Calculations on Cu2ScAlO4 (space group P-3m1) with DFT (PBEsol) yield an effective mass of electrons of 0.61 m_e.

With DFT (PBE), we obtain for ordered TiSi<sub>0.5</sub>Ge<sub>0.5</sub> (space group C2/m, No. 12) (+1.2% (001) biaxial strain) a lattice parameter along the a axis of 4.492 angstrom, a b-axis lattice constant of 3.723 angstrom, a unit-cell parameter c of 7.524 angstrom, a theoretical density of 5.214 g/cm³, a mean nearest-neighbour distance of 2.620 angstrom and a minimum first-shell coordination distance d<sub>min</sub> of Ti of 2.593 angstrom.

Calculations on LuTaO<sub>4</sub> (space group Cmmm, No. 65) with DFT (PBE) yield an average volume per atom of 13.0 A^3/atom. When LuTaO4 (P2/c) is measured, the volume is 11.92 Å³/atom (diffraction).

With HSE06 hybrid DFT, we obtain for ordered Ge<sub>0.75</sub>Si<sub>0.25</sub> (space group C2/m, No. 12) a computed smallest direct gap of 0.479 eV.

Calculations on Ti (space group Fm-3m, No. 225) with AM05 yield a mean density of states in a window of roughly ±0.2 eV centred on E<sub>F</sub> of 1.656 states/eV per atom, an average Fermi velocity of 3.510 10⁵ m/s, a G<sub>VRH</sub> of 37.14 GPa, a VRH-averaged elastic modulus E of 100.8 GPa, an elastic modulus C<sub>11</sub> of 137.7 GPa and an elastic modulus C<sub>12</sub> of 108.0 GPa. As measured, Ti (P63/mmc) has a Young's modulus of 116 GPa (ultrasonic pulse-echo). As measured, Ti (α (hcp), P63/mmc) has a shear modulus of 45.6 GPa (293 K).

With DFT (PBEsol), we obtain for AlGaO<sub>3</sub> (space group R32, No. 155) a theoretical density of 5.246 g/cm³, a mean nearest-neighbour distance of 1.898 angstrom, a lattice parameter along the a axis of 4.896 angstrom, a unit-cell parameter c of 13.24 angstrom and a ⟨d<sub>NN</sub>⟩ (Al site, 6-fold coordination) of 1.929 angstrom.

Calculations on CoPt<sub>2</sub>Ni<sub>2</sub> (space group Imm2, No. 44) with DFT (PBE) (remark: doubtful: it includes the strain energy of another functional's geometry) yield an E<sub>form</sub> of -0.02 eV atom⁻¹.

With PBE0@PBE, we obtain for vacancy-ordered double perovskite Cs<sub>2</sub>HfI<sub>6</sub> (+3% (110) biaxial strain) a computed bandgap of 3.96 eV.

Calculations on PtCoNi2Ge2Si2 (space group Pm) with PET-OMat-S (machine-learned potential) yield an average volume per atom of 13.6 A^3/atom.

With DFT (PBE), we obtain for Sc<sub>6</sub>InN<sub>7</sub> (space group R-3m, No. 166) a lattice parameter along the a axis of 3.220 angstrom, a unit-cell parameter c of 54.93 angstrom, a theoretical density of 4.873 g/cm³, a mean nearest-neighbour distance of 2.265 angstrom, a minimum first-shell coordination distance d<sub>min</sub> of Sc of 2.243 angstrom and a d<sub>max</sub> from Sc to its first coordination shell of 2.272 angstrom.

With EAM (force field), we obtain for FePtNi (space group P3m1, No. 156) (+2% (0001) biaxial strain) a strain energy of 9.183 meV per atom and an average in-plane normal stress (+ tensile, − compressive) of 5.845 GPa.

With MACE-MPA-0 (machine-learned potential), we obtain for Zr<sub>6</sub>HfGeO<sub>16</sub> (space group C2, No. 5) an average volume per atom of 11.6 A^3/atom.